{"compound": "cubic strontium titanate", "method": "DFT (PBEsol)", "remark": "doubtful", "directionally averaged hole effective mass (harmonic mean) [mₑ]": 1.137}
{"compound": "GaTlSeTe", "space_group": "Cm, No. 8", "method": "DFT (PBEsol)", "crystallographic density D_x [g cm⁻³]": 6.958, "avg. NN distance r_NN [angstrom]": 2.641, "unit-cell parameter a [angstrom]": 19.25, "unit-cell parameter b [angstrom]": 4.070, "unit-cell edge length c [angstrom]": 9.092, "β (conventional cell) [deg]": 104.9}
{"compound": "PtSn2S5Se", "space_group": "P3m1, No. 156", "method": "rev-vdW-DF2", "unit-cell parameter a [angstrom]": 3.675, "unit-cell edge length c [angstrom]": 16.82, "crystallographic density D_x [g cm⁻³]": 5.668, "avg. NN distance r_NN [angstrom]": 2.548}
{"compound": "ScAuBr4", "space_group": "C2/m, No. 12", "method": "DFT (r2SCAN)", "calculated VBM–CBM gap [eV]": 0.99}
{"compound": "PbCaZr2O6", "space_group": "P4/mmm", "method": "DFT-LDA", "volume per atom [Å^3/atom]": 13.6}
{"compound": "Au10YK", "space_group": "P6/mmm, No. 191", "method": "WC", "calculated VBM–CBM gap [eV]": 0.00}
{"compound": "AlSb (aluminum antimonide)", "system": "-2% uniaxial strain parallel to [111]", "method": "DFT (PBE)", "remark": "doubtful", "direction-averaged optical dielectric constant": 12.05, "experiment": "unstrained AlSb (F-43m): electronic permittivity 10.24"}
{"compound": "CdCO3", "space_group": "R-3c", "system": "on the lattice of MgCO3", "method": "DFT (PBE)", "calculated VBM–CBM gap [eV]": 3.66}
{"compound": "LiFeS2", "space_group": "P-3m1", "method": "DFT-LDA", "net magnetization [μB per atom]": 0.24}
{"compound": "Co2CaO4", "space_group": "Pnma, No. 62", "system": "-1% uniaxial strain parallel to [100]", "method": "hybrid DFT (HSE06)", "calculated direct band gap [eV]": 3.488}
{"compound": "paraelectric lithium niobate", "system": "(0001)-plane biaxial strain: -3%", "method": "DFT (PBEsol)", "strain perpendicular to the (0001) plane [%]": 2.450}
{"compound": "CaSrRu2O6", "space_group": "Imm2", "method": "DFT (PBEsol)", "volume per atom [Å^3/atom]": 11.6}
{"compound": "AlInHgTe4", "space_group": "I-4, No. 82", "method": "MACE-MPA-0 (machine-learned potential)", "incompressibility [GPa]": 26}
{"compound": "Al4N3F3", "space_group": "C2, No. 5", "method": "r2SCAN+D3(BJ)", "remark": "doubtful: it includes the strain energy of another functional's geometry", "formation enthalpy [eV per atom]": -2.17}
{"compound": "RbCdBr3 (rubidium cadmium bromide)", "space_group": "P63mc, No. 186", "method": "DFT (PBEsol)", "formation enthalpy [eV per atom]": -1.35, "experiment": "RbCdBr3 (Pnma): formation enthalpy -727 kJ/mol (by solution calorimetry)"}
{"compound": "Ti4Zr3N7", "space_group": "C2/m, No. 12", "method": "DFT (PBE)", "density of states N(E) averaged over approximately E_F ± 0.4 eV [states/eV per atom]": 0.398}